DFT results

When CdTe (P63mc) is measured, the band gap is 1.47 eV (film, UV-Vis absorption).
Task: estimate the HSE03 result for wurtzite cadmium(II) telluride (10-10) (11.9 Å slab).
Answer: calculated VBM–CBM gap 1.9 eV